Calculated properties

- AlN2Y (P4/mmm, tetragonal): DFT (r2SCAN) (remark: without LO-TO splitting) top optical phonon 627 cm-1
- MoS2, 2D form, +1% biaxial strain in its plane: DFT-PBEsol (remark: without LO-TO splitting) top optical phonon 468 cm-1
- LuDyFe4 (F-43m): MACE-MPA-0 (machine-learned potential) (remark: without LO-TO splitting) top optical phonon 249 cm-1
- Fe3Rh (Fm-3m, cubic), on the lattice of Fe3Al: MACE-MPA-0 (machine-learned potential) (remark: without LO-TO splitting) top optical phonon 237 cm-1
- ceria (CeO2) (Fm-3m), +1.5% uniaxial strain along [111]: DFT-PBE (remark: without LO-TO splitting) top optical phonon 414 cm-1; vs measured: unstrained CeO2 (cubic fluorite, Fm-3m): highest zone-centre phonon 464 cm⁻¹ (ceramic, 300 K, Raman scattering)
- CuS2Sc (P3m1, trigonal): DFT-PBE (remark: without LO-TO splitting) top optical phonon 354 cm-1
- N3Sc2Y (P-3m1, trigonal): PET-OMat-S (machine-learned potential) (remark: without LO-TO splitting) top optical phonon 606 cm-1
- Sr2PdO3 (Immm), -1% uniaxial strain along [001]: DFT-PBEsol (remark: without LO-TO splitting) top optical phonon 642 cm-1